Calculated properties

Compound, Symmetry, Case, Method, Remark, Result, measured
CuTiZr2, -, "thin film exposing the (110) face, roughly 11 angstroms thick", r²SCAN-L, -, density of states within about 0.2 eV of the Fermi energy 1.275 states/eV per atom, -
L21 AlCo2Ti, -, "ruthenium-on-titanium substitution, 1 of 8 replaced", PBEsol, -, density of states within about 0.4 eV of the Fermi energy 0.626 states/eV per atom; degree of spin polarisation around EF 15.27 %; M_tot per cell 11.12 Bohr magnetons; maximum atom-resolved spin moment 1.161 Bohr magnetons, -
Cu2NiCo5, No. 25, "neutral cobalt-on-copper antisite (next to 10 Co and 2 Cu), 32-site supercell", HISS, "doubtful: the cells may be in different spin or electronic states, so their differences needn't come from the stated change", density of states within about 0.4 eV of the Fermi energy 0.236 states/eV per atom; degree of spin polarisation around EF -7.60 %; M_tot per cell 44.2 Bohr magnetons; maximum atom-resolved spin moment 2.218 Bohr magnetons, -
InSc3Mg, No. 63, "(010)-oriented surface, thickness t = 10.3 Å", r2SCAN, -, average nearest-neighbor distance 3.042 Å; film thickness measured between the outermost atomic centers 7.772 Å; shortest interatomic distance 3.029 Å, -
NiCoB, No. 43, "(010)-oriented surface, thickness t = 9.2 Å", HSEsol, -, vacuum work function 5.24 eV, -
Ta6SnPb, F4132, -, r2SCAN, -, formation enthalpy 0.06 eV atom⁻¹, -
Bi4Zr3Hf, No. 59, "arsenic-on-bismuth substitution (site 1 of 3), 1 of 16 replaced", r²SCAN+rVV10, -, density of states within about 0.4 eV of the Fermi energy 0.535 states/eV per atom, -
triclinic bismuth tantalate, -, "zinc-on-bismuth substitution (site 2 of 2), 1 of 4 replaced", PBEsol, "doubtful: the moment doesn't fit the electron count, so bands are partly filled on this k-mesh", theoretical largest energy gap near the Fermi level 2.851 eV; theoretical energy separation between the highest filled and lowest empty states 0.000 eV, "undoped BiTaO4 (P-1): band gap 2.77 eV (powder, UV-visible diffuse reflectance)"
3R-gallium selenide, -, "zirconium-on-gallium substitution (site 1 of 2), 1 of 14 replaced", MGGAC, -, M_tot per cell 0.996 Bohr magnetons; maximum atom-resolved spin moment 0.543 Bohr magnetons, -
GaY2Si2, No. 71, "(100)-oriented surface, thickness t = 4.0 Å", SCAN+rVV10, -, density of states within about 0.2 eV of the Fermi energy 0.548 states/eV per atom, -
LaN2, No. 15, "(010)-oriented surface, thickness t = 8.2 Å", r2SCAN, -, specific surface energy 1.10 J/m2, -
K2PtBr4 (potassium tetrabromoplatinate(II)), No. 123, "tellurium-on-bromine substitution, 1 of 16 replaced", r2SCAN, -, M_tot per cell 1 Bohr magnetons, -
Ti3HfP2, No. 107, "(100)-oriented surface, thickness t = 5.4 Å", r²SCAN+SOC, -, density of states within about 0.2 eV of the Fermi energy 1.286 states/eV per atom, -
NiAl3Rh4Mo8, No. 139, -, PBEsol, -, theoretical electronic band gap 0.00 eV, -
Ca2Mn2VO8, C2, -, PBEsol, -, volume 11.5 Å³ per atom, -
In2SrI4, No. 12, "(100)-oriented surface, thickness t = 12.2 Å", HSE06, -, theoretical electronic band gap 3.14 eV, -